First-principles data

r2SCAN run on YRu3B2 [P6/mmm], neutral yttrium vacancy (V_Y), periodic cell with 36 atoms finished: avg. 1NN radial relaxation around the defect (+ outward, − inward) = -0.015 Å, largest atomic shift in the host crystal = 0.397 Å
CHGNet 0.3.0 (machine-learned potential) run on MgV2O6 [C2/m] finished: mean atomic volume = 13.9 Å^3/atom
PBE run on ordered Hf0.5Zr0.5 [P-6m2], (11-20) face, film 6.3 angstroms in thickness finished: work function = 2.54 eV
LDA run on WMoSTe3 [P3m1] finished: theoretical width of the largest electronic gap close to EF = 0.373 eV, theoretical ε(lowest unoccupied) − ε(highest occupied) = 0.373 eV
HSEsol run on CoF2 [P42/mnm] finished: theoretical width of the largest electronic gap close to EF = 4.617 eV, theoretical ε(lowest unoccupied) − ε(highest occupied) = 4.617 eV, maximum atom-resolved spin moment = 2.783 μB [experiment: ordered moment = 2.57 μB (rutile, powder, for Co, neutron diffraction)]
r2SCAN run on Hf7ZrCN7 [P1], oxygen-on-nitrogen substitution (O_N) (site 4 of 7), 1 of 14 replaced finished: DOS within ~0.4 eV of EF = 0.223 states/eV per atom
rev-vdW-DF2 run on CdSnGe2Te2 [R3m], neutral antisite tin on the tellurium sublattice (Sn_Te) (next to 3 Cd), relative to the pure elements, supercell of 24 atoms finished: ΔEf = 1.13 eV
PBEsol run on tetragonal ZrO2, titanium-on-zirconium substitution (Ti_Zr), 1 of 8 replaced (remark: doubtful) finished: substitution energy E_sub = 1.32 eV